Calculated properties

We ran MACE-MPA-0+D3(BJ) (machine-learned potential) on rhombohedral Sc2SeTe2 [R3m] and found that its shear modulus (Hill average) is 21.34 GPa, its Young's modulus (Hill average) is 50.83 GPa, its elastic constant C11 is 77.29 GPa, its elastic constant C12 is 11.55 GPa, its elastic constant C13 is 6.00 GPa and its elastic constant C33 is 51.00 GPa.

We ran PBEsol on hexagonal Si2Sn [P6/mmm] and found that its volume is 19.3 Å³ per atom.

In the lab, BaS (Fm-3m) shows a volume of 32.58 Å³/atom (diffraction). We ran PBE+D3 on hexagonal BaS [P63/mmc] and found that its volume is 32.9 Å³ per atom.

When trigonal F3Lu [P-3m1] (under 4 GPa pressure) is calculated with PBEsol (remark: doubtful), the volume is 12.7 Å³ per atom.